Computed values

DFT-PBE gives Pt10AuAlP2 (space group Pmmm) a calculated band gap of 0.00 eV.
r²SCAN+rVV10 gives CdSnGe2O7 (space group C2) a volume of 12.8 Å³ per atom.
DFT-PBEsol predicts that ordered AgTa0.5Nb0.5O3 (space group R3) (+1.6% (11-20) biaxial strain) has a volume of 12.1 Å³ per atom.
Experimentally, Ge0.8Si0.2 (hexagonal (lonsdaleite, 2H) random alloy, P63/mmc) has a band gap of 0.57 eV (nanostructure, 4 K, photoluminescence). SCAN gives ordered Ge0.8Si0.2 (space group Imma) a calculated smallest direct gap of 0.453 eV.